| crystal | space group | case | functional | cell volume per atom [Å^3/atom] | experiment |
|---|---|---|---|---|---|
| Na2CdSnS4 | I-4 | - | HSEsol | 26.1 | - |
| Na2Mn3Cl8 | R-3m | - | r2SCAN+U | 24.2 | volume = 24.19 Å³/atom (diffraction) |
| lithium hydride | Fm$\bar{3}$m | - | GGA-PBE | 8.0 | volume = 8.45 Å³/atom (diffraction) |
| sodium copper manganese selenide (NaCuMn$_3$Se$_4$) | Cmme | - | r²SCAN | 24.7 | - |
| barium bismuthate | I4/m | - | r2SCAN+rVV10 | 16.4 | BaBiO3 (C2/m): volume = 16.35 Å³/atom (diffraction) |
| GdPtAu | Pnma | - | r²SCAN | 21.0 | - |
| sodium copper telluride (NaCuTe) | P6$_3$/mmc | - | r2SCAN+rVV10 | 23.3 | NaCuTe (P4/nmm): volume = 22.73 Å³/atom (diffraction) |
| copper hafnium selenide (Cu$_2$HfSe$_3$) | C2/m | - | r2SCANh | 20.9 | - |
| lithium gold iodide (LiAuI$_4$) | P$\bar{1}$ | - | r2SCAN+rVV10 | 34.2 | LiAuI4 (P21/c): volume = 33.09 Å³/atom (diffraction) |
| chromium(III) fluoride | R$\bar{3}$c | - | r2SCAN+U | 11.6 | - |
| potassium gold selenide (KAu$_3$Se$_2$) | C2/m | - | r²SCAN | 28.4 | - |
| WFe$_4$NiAl$_4$ intermetallic | P4/nmm | - | r²SCAN | 11.8 | - |
| potassium iron oxide (KFe$_2$O$_4$) | C2/m | - | r2SCAN+U | 13.8 | - |
| CsLuCuSe3 | Cmcm | - | r2SCAN+rVV10 | 27.6 | - |
| U$_4$C$_3$As$_2$ | C2/m | - | r²SCAN | 18.7 | - |
| silver mercury vanadium oxide (AgHgVO$_4$) | C2/c | - | r²SCAN | 14.8 | AgHgVO4 (C2): volume = 14.04 Å³/atom (293 K, diffraction) |
| CaLiC$_2$N | Cm | without spin polarization | r²SCAN | 12.5 | - |
| AlB2-type tungsten diboride | P6/mmm | - | GGA-PBE | 8.9 | volume = 8.03 Å³/atom (diffraction) |
| calcium cobalt silicide (Ca$_2$Co$_2$Si) | Immm | - | r²SCAN | 18.6 | - |
| copper nickel oxide (Cu$_2$NiO$_4$) | Pmma | - | r²SCAN | 9.8 | - |
| NH$_4$SiCl$_3$ | R3c | - | r2SCAN+D4 | 16.5 | - |
| cubic HfCaF$_6$ | - | - | GGA-PBE | 19.8 | - |
| Gd$_2$ZnAl$_3$ intermetallic | P6$_3$/mmc | - | GGA-PBE | 20.4 | - |
| barium manganese copper antimonide (BaMn$_2$Cu$_2$Sb$_3$) | P4mm | - | r²SCAN | 24.2 | - |
| CoAlSi2 | I-4m2 | - | r²SCAN | 14.2 | - |
| scheelite-type HfSiO4 | I41/a | - | r²SCAN | 9.7 | HfSiO4 (I41/amd): volume = 10.73 Å³/atom (diffraction) |
| CuTeCl | C2 | - | r2SCAN+rVV10 | 27.1 | - |
| molybdenum pentoxide | I4$_1$/amd | - | r²SCAN | 12.8 | - |
| LaRuGe3 | I4mm | - | r²SCAN | 19.9 | - |
| actinium cadmium indium oxide (AcCdInO$_4$) | Pmc2$_1$ | - | r²SCAN | 14.7 | - |
| rhodium antimonide (RhSb) | P6$_3$/mmc | - | r²SCAN | 19.2 | RhSb (Pnma): volume = 18.23 Å³/atom (diffraction) |
| lithium tin phosphide (LiSn$_2$P$_2$) | P$\bar{3}$m1 | - | r²SCAN | 22.7 | - |